Simulation summary

TlAu4Sc5 (R-3m)
functional: r2SCAN meta-GGA
density: 10.07 g/cm³
energy above competing phases: 13 meV/atom
cohesive energy: 4.32 eV/atom
states at Fermi level: 0.58 per eV per atom

Ti5HfN4 (C2/m)
functional: r²SCAN+rVV10
calculated band gap: 0.0 eV

pyrochlore yttrium hafnate
functional: HSE06 hybrid DFT
density: 7.53 g/cm³
energy above competing phases: 38 meV/atom

ZnCd3S4 (P-43m)
functional: r2SCAN meta-GGA
calculated least direct gap: 1.73 eV

BaGa2As2 (P21/c)
functional: evGW0
calculated band gap: 1.9 eV

Nb10C7 (C2/m)
functional: r²SCAN+rVV10
calculated band gap: 0.0 eV

Bi4Rh7S4 (C2/m), (001) facet
functional: the study of adsorption in BEEF-vdW (on RPBE's structures)
spread of the adsorption energy of OOH over BEEF-vdW's ensemble: 0.36 eV

SnZn2GeN4 (Pmn21), (010) facet
functional: r2SCAN meta-GGA
surface energy: 1.1 J/m²

Ho3IrGe3 (C2/m), (20-1) surface
functional: r2SCAN meta-GGA
adsorption energy of H by r2SCAN: -0.582 eV
adsorption energy of CO by r2SCAN: -1.67 eV
adsorption energy of H less that of CO by r2SCAN: 1.09 eV

ZnAl10O16 (R3m), (11-20) surface
functional: r²SCAN+rVV10
semilocal electron affinity: 2.05 eV
semilocal ionisation energy: 7.38 eV

Ag3BO3 (silver(I) orthoborate) (R-3c)
functional: r2SCAN meta-GGA
volume: 14 Å³ per atom
experiment: volume = 13.59 Å³/atom (diffraction)

Zn2TaN3 (Cmc21)
functional: r2SCAN meta-GGA
shear modulus: 60 GPa
Young's modulus: 161 GPa

Sm2BeGa2O7 (P-421m), (101) surface
functional: r2SCAN meta-GGA
surface energy: 1.2 J/m²

TiTe3 (titanium tritelluride) (P21/m), (101) facet
functional: rev-vdW-DF2
work function: 4.9 eV

Ga3Sr3SbSi2O14 (P321)
functional: HSE06 hybrid DFT
calculated least direct gap: 5.65 eV
calculated band gap with spin-orbit coupling: 5.51 eV
density: 4.78 g/cm³
energy above competing phases: -30 meV/atom

AlW2 (P42/mnm)
functional: r2SCAN meta-GGA
net moment: 0.0 μB per atom

Fe3Ge2 (R-3m)
functional: r2SCAN meta-GGA
net moment: 0.0 μB per atom
experiment: Fe1.5Ge (alloy, Ni2In type, P63/mmc): saturation moment per atom = 0.84 μB

Y3Ge7 (Cmmm), (151) surface
functional: r2SCAN meta-GGA
work function: 3.8 eV

Mn5Ge (P-3m1), (0001) facet, slab: large
functional: BEEF-vdW, on RPBE's structures
remark: relaxed again to a volume 13% smaller than its try's
adsorption energy of H by BEEF-vdW: -0.25 eV
adsorption energy of CH3 by BEEF-vdW: 0.34 eV
adsorption energy of H less that of CH3 by BEEF-vdW: -0.59 eV

chalcopyrite silver aluminum ditelluride
functional: HSE06 hybrid DFT
calculated band gap: 2.1 eV
experiment: band gap = 2.35 eV (chalcopyrite)

Ta2Mn4O9 (P-3c1)
functional: r²SCAN+U
free energy of adsorbed OH: 0.83 eV
overpotential of oxygen evolution: 0.52 V
free energy of the step from OH to O: 1.75 eV
distance from 1.6 eV of the free energy of the step from OH to O: 0.15 eV

ZrSc4N5 (I4/mmm), (110) facet
functional: r2SCAN meta-GGA
adsorption energy of whole H2 in r2SCAN: -0.13 eV

Zn3O(SO4)2 (zinc oxysulphate) (P21/m), (001) facet
functional: r²SCAN+rVV10
remark: perhaps lowered by a distortion
surface energy: 0.7 J/m²

GaZnLa (P63/mmc)
functional: r2SCAN meta-GGA
volume: 23 Å³ per atom